First-principles data

Pb₃SSeTe in #156 by GGA-PBE → electron effective mass m* 0.12 m_e
HfTaNbC3 in Imm2, N substituting for C (site 2 of 3), 16.7% N by GGA-PBEsol → lattice parameter a 3.163 Å, unit cell dimension b 4.499 Å, lattice parameter c 9.505 Å, average distance from the impurity site to the 6 nearest atoms 2.285 Å, volume change per atom -0.595 %
GeSi5N8 in I-4, Bi substituting for Si (site 2 of 2), 1 in 20 by MACE-MPA-0 (machine-learned potential) → substitutional energy 5.72 eV
sodium magnesium fluoride in #62, (001) surface, t_film = 5.3 Å by HSE06@PBE → ionization potential 9.59 eV
B2 CoTi in #221 by GGA-PBEsol → density of electronic states g(E) within roughly 0.2 eV on either side of the Fermi level 1.455 states/eV per atom, mean carrier speed at the Fermi energy 2.993 10⁵ m/s, maximum site-projected spin moment 0.001 Bohr magnetons
Mg₂Pb₂SSe₃ in #1, neutral Se on the S site (next to 2 Mg and 4 Pb), simulation box of 32 atoms by HSE06@PBE → computed widest band gap in the vicinity of the Fermi level 1.271 eV, computed occupied-unoccupied gap 1.271 eV
beta-pyrochlore CsO₆Os₂, neutral Cs vacancy, vs. pure elements, 36 atoms/cell by r²SCAN (remark: doubtful: it includes the strain energy of another functional's geometry) → ΔEf 4.19 eV
NbScSi₄ in #38, (010) surface, t_film = 7.3 Å by GGA-PBE → mean distance to the closest neighbouring atom 2.519 Å, film thickness t from the outermost nuclear positions 6.157 Å, smallest interatomic separation 2.381 Å
Ga₂PSb in #160, neutral Ga vacancy (next to 1 P and 3 Sb), vs. pure elements, 32 atoms/cell by revPBE (remark: doubtful: it includes the strain energy of another functional's geometry) → ΔEf 0.85 eV
HfNiSi2 in Pmn21 by GGA-PBEsol → density of electronic states g(E) within roughly 0.2 eV on either side of the Fermi level 0.280 states/eV per atom
YScInN3 in I4mm, (110) surface, 9.4 Å film by GGA-PBEsol → specific surface energy 0.97 J/m^2
AsGaIn₂P₂ in #99 by PBE+D4 (remark: doubtful: it includes the strain energy of another functional's geometry) → formation energy from the elements 0.00 eV/atom
MnS in R-3m, neutral H interstitial, 28-atom cell by r²SCAN → maximum change in position of a host atom 0.206 Å
Al₂Ti in #141, (001) surface, t_film = 17.9 Å by GGA-PBE → specific surface energy 1.58 J/m^2
tetraindium tritelluride in #166, (101̄1) surface, t_film = 11.1 Å by GGA-PBEsol → computed bandgap energy 0.00 eV [measured: bulk In4Te3 (Pnnm): band gap 0.48 eV]
zinc-blende gallium arsenide in #216, (110) surface, t_film = 4.0 Å by PBE+SOC → ionization potential 5.09 eV [measured: ionisation energy 5.49 eV ((110) face, photothreshold)]